According to GFN1-xTB (tight binding), GeSi5N8 (I-4) ((100) in-plane biaxial strain of +1.5%) has an energy relative to the unstrained structure of 4.163 meV per atom and an average in-plane normal stress (+ tensile, − compressive) of 4.147 GPa.
According to PBE+D3(BJ), MoTaSe3Te (P3m1) has a ρ of 8.215 g cm⁻³, an average nearest-neighbor distance ⟨d_NN⟩ of 2.597 Å, a lattice parameter along the a axis of 3.401 Å, a unit-cell parameter c of 12.95 Å and an average nearest-neighbor distance at the 6-coordinate Ta site of 2.674 Å.
According to rev-vdW-DF2, W2SeTe3 (P3m1) has a cell volume per atom of 25.0 Å³/atom.
At the MACE-MPA-0 (machine-learned potential) level, VSnGe2 (Pmm2) shows a frequency of the lowest Γ-point optical mode (negative values denote imaginary frequencies) of -102.3 cm^-1.
According to PBE+D3(BJ), Sc2Sb2S3Te3 (C2/m) has a modulus of rigidity (Hill average) of 22.41 GPa and a polycrystalline Young's modulus (Hill) of 55.20 GPa.
At the GGA-PBE level, PbSn2SeTe2 (P3m1) shows an E_f of -0.37 eV atom⁻¹.
According to PBE+D3(BJ), Ti2W2S7Se (Pm) has an average nearest-neighbor distance at the 6-coordinate Ti site of 2.436 Å.
According to GGA-PBE, CrLuB4 (Pbam) has a lattice parameter along the a axis of 5.876 Å, a unit-cell edge length b of 11.35 Å and a unit-cell parameter c of 3.384 Å.
According to rev-vdW-DF2, Mo2S3Te (P-3m1) (P3m1-ordered, unlike-pair fraction 5%) has a ρ of 5.875 g cm⁻³, an average nearest-neighbor distance ⟨d_NN⟩ of 2.470 Å, a lattice parameter along the a axis of 3.255 Å and a unit-cell parameter c of 25.61 Å.
According to r²SCAN, Sn2CaLi (F-43m) has a computed electronic band gap of 0.00 eV.
According to r²SCAN, Sr3Ru2S7 (C2/m) (at 1 GPa) has a computed electronic band gap of 0.00 eV.
At the r²SCAN level, Pt3CoSi4 (Pm) (remark: doubtful: it includes the strain energy of another functional's geometry) shows an E_f of -0.65 eV atom⁻¹.
According to GW (G₀W₀@PBE), tetragonal ZrO2 ((110) in-plane biaxial strain of -1%) has a computed electronic band gap of 5.45 eV. When unstrained ZrO2 (tetragonal, P42/nmc) is measured, the band gap is 5.8 eV.
At the MACE-MPA-0 (machine-learned potential) level, AlCu2Ni (R-3m) (uniaxial strain ∥ [0001]: +2.25%, transverse dimensions constant) shows an energy relative to the unstrained structure of 4.375 meV per atom and a tension-positive uniaxial stress of 4.831 GPa.
At the GGA-PBEsol level, HfSrO3 (Imma) shows a computed E_g (direct) of 4.000 eV. Experiment gives HfSrO3 (Pnma) a band gap of 6.1 eV (film, spectroscopic ellipsometry).
According to WC, LiPSe2 (Cc) (remark: doubtful: it includes the strain energy of another functional's geometry) has an E_f of -0.52 eV atom⁻¹.
According to r²SCAN+rVV10, InS (C2/m) (remark: without LO-TO splitting) has a maximum zone-center phonon frequency (no LO-TO splitting) of 302 cm^-1. Experimentally, InS (Pnnm) has a highest zone-centre phonon of 317.6 cm⁻¹ (single crystal, 300 K, Raman scattering).
At the WC level, NbLaBa2S6 (C2/m) ((001) in-plane biaxial strain of +1.6%) shows a directionally averaged hole effective mass (harmonic mean) of 1.256 m_0.
At the DFT-LDA level, a sheet of Sb2O2ClBr (+4.8% uniaxial strain in its plane, at right angles to a shortest lattice vector, other dimensions held) shows a CBM depth below vacuum of 5.42 eV.
At the r²SCAN level, TiHfC2 (R-3m) shows an E_f of -1.07 eV atom⁻¹.
According to GGA-PBE, Pd4B3 (C2/c) (remark: doubtful: it includes the strain energy of another functional's geometry) has an E_f of -0.01 eV atom⁻¹.
According to GGA-PBEsol, Pt (pressure: 8 GPa) has an electronic density of states near the Fermi level (within about 0.2 eV) of 1.715 states/eV per atom and a ⟨v_F⟩ of 4.486 10⁵ m/s.
According to r²SCAN, AlGa5P6 (C222) ((001) in-plane biaxial strain of -2.4%) has a computed electronic band gap of 1.62 eV.
According to PET-MAD-S 1.6 (machine-learned potential), InGa5N4As2 (P3m1) has a frequency of the lowest Γ-point optical mode (negative values denote imaginary frequencies) of 27.06 cm^-1.
At the rVV10 level, TiZrSr2O6 (Pmm2) (remark: doubtful: it includes the strain energy of another functional's geometry) shows an E_f of -3.43 eV atom⁻¹.
At the GGA-PBEsol level, SnSiC2 (P3m1) shows an E_f of 0.40 eV atom⁻¹.
At the GGA-PBEsol level, VTaC2 (P4/mmm) shows a Debye temperature Θ_D from the average sound velocity of 708.5 K.
According to GGA-PBE, Ag2In2Sn (Cm) (+2% biaxial strain in the (100) plane, other dimensions held) has an energy relative to the unstrained structure of 6.293 meV per atom and an average in-plane normal stress (+ tensile, − compressive) of 2.026 GPa.
At the HSE06@PBE level, AgGaTe2 (I-42d) shows a computed electronic band gap of 1.11 eV. As measured, it has a band gap of 1.32 eV.
According to r²SCAN+rVV10, NbFeTe3 (P2_1/m) (FM ordering) has an electronic density of states near the Fermi level (within about 0.2 eV) of 0.414 states/eV per atom, a spin polarisation of the electronic states near the Fermi level of -19.25 % and a maximum local spin moment of 2.585 μ_B.
According to r²SCAN, V2Bi2CaO9 (Aea2) has a net magnetic moment μ of 0.00 μ_B/atom.
According to GGA-PBEsol, orthorhombic TiBaO3 ((010) in-plane biaxial strain of -1%) has a static dielectric constant of 114.4. As measured, unstrained TiBaO3 (orthorhombic perovskite, Amm2) has a static permittivity of 800 (213 to 268 K, approximate, below 100 MHz).